## Pt-Al compound Pt2Al3 (space group P-3m1, trigonal)
DFT (PBEsol) results
formation energy: -1.0 eV/atom
measured: formation enthalpy -475 kJ/mol (quoted from the de Boer and Pretorius compilations)

## wurtzite BN, +0.8% isotropic strain within the (11-20) plane
HSE06@PBE results
calculated band gap: 6.6 eV
measured: unstrained BN (h-BN, P63/mmc): band gap 5.97 eV (approximate)

## lanthanum boride (LaB6) (space group Pm-3m, cubic), -0.8% isotropic strain within the (001) plane
DFT (PBE) results
volume: 10 Å³/atom
measured: unstrained LaB6 (Pm-3m): volume 10.26 Å³/atom (diffraction)

## Ti2Cd (space group I4/mmm)
DFT (PBEsol) results
elastic constant C13: 77.45 GPa
elastic constant C33: 144.1 GPa
elastic constant C44: 72.01 GPa
Poisson's ratio (Hill average): 0.340
longitudinal speed of sound in a polycrystal: 4.841 km/s
transverse speed of sound in a polycrystal: 2.384 km/s